DFT results

* InTe (indium(II) telluride) (R3m): CHGNet 0.3.0+D3(BJ) (machine-learned potential) (remark: doubtful: it relaxed to a cell whose proportions differ from the given one's by over 8%) mean atomic volume 35.0 Å³ per atom; vs measured: InTe (Fm-3m): volume 29.22 Å³/atom (diffraction)
* Al2 C3 Ta1 (P-3m1), biaxially strained by +2% in the (10-10) plane: r2SCAN mean atomic volume 10.6 Å³ per atom
* In2 Te1 (Cmcm), biaxially strained by -2% in the (100) plane: r2SCAN mean atomic volume 30.0 Å³ per atom
* ordered In0.5Al0.5P (P3m1): mBEEF mean atomic volume 23.0 Å³ per atom